Task: estimate the DFT-LDA result for BiH₃ (Pm-3m).
Answer: V/N 18 Å3/atom

Task: estimate the optB86b-vdW result for B2 cobalt aluminide (Pm-3m).
Answer: V/N 11 Å3/atom

Task: estimate the r²SCAN+D3(BJ) result for ordered AlP₀.₅Sb₀.₅ (P3m1) (-1.5% biaxial strain in the (0001) plane).
Answer: V/N 24 Å3/atom

Q: What does DFT-LDA give for TiSiC₂ (P-4m2)?
A: The V/N is 11 Å3/atom.

Task: estimate the r²SCAN+D3(BJ) result for berndtite (tin(IV) sulfide) (P-3m1) (+1% biaxial strain in the (0001) plane).
Answer: V/N 23 Å3/atom

Q: What does PET-MAD-S 1.6 (machine-learned potential) give for SrAl₂Si₂ (P-3m1)?
A: The V/N is 23 Å3/atom.

Task: estimate the DFT (PBEsol) result for LaSF (lanthanum fluoride sulfide) (P4/nmm).
Answer: V/N 18 Å3/atom
Measurements on LaSF (P4/nmm) find a volume of 18.96 Å³/atom (diffraction).

Task: estimate the revTPSS result for ordered Mg₀.₅Zn₀.₅Se (P3m1) (-1% biaxial strain in the (0001) plane).
Answer: V/N 24 Å3/atom

Q: What does r2SCAN meta-GGA give for AuCu3-type lanthanum tristannide?
A: The V/N is 28 Å3/atom.
When it is measured, the volume is 27.34 Å³/atom (diffraction).

Q: What does DFT (PBEsol) give for TaInS₂ (P-6m2)?
A: The V/N is 20 Å3/atom.

Task: estimate the DFT (PBEsol) result for LiAlGe (P4/nmm).
Answer: V/N 18 Å3/atom
In experiments on LiAlGe (F-43m), the volume is 17.81 Å³/atom (293 K, diffraction).

Q: What does SCAN give for zincblende zinc(II) oxide (at 8 GPa)?
A: The V/N is 11 Å3/atom.
Measurements on ZnO (P63mc) at ambient pressure find a volume of 11.90 Å³/atom (293 K, diffraction).